Computed values

- KBiS2 in R-3m, (11-20) surface, 4.2 Å film: PBEsol+D3(BJ) calculated direct gap E_g,dir 2.455 eV [observed: bulk KBiS2 (alloy, Fm-3m): band gap = 1.23 eV (diffuse reflectance)]
- GeSi2N4(010) surface in P2_1/m, monoclinic, 7.4 Å film: HSE06@PBE calculated direct gap E_g,dir 2.247 eV
- Ga2GeSiO7(010) surface in Cm, monoclinic, 4.1 Å film: HSE06@PBE calculated direct gap E_g,dir 2.126 eV
- Pb3CdS4 in R-3m: DFT (PBEsol) calculated direct gap E_g,dir 0.505 eV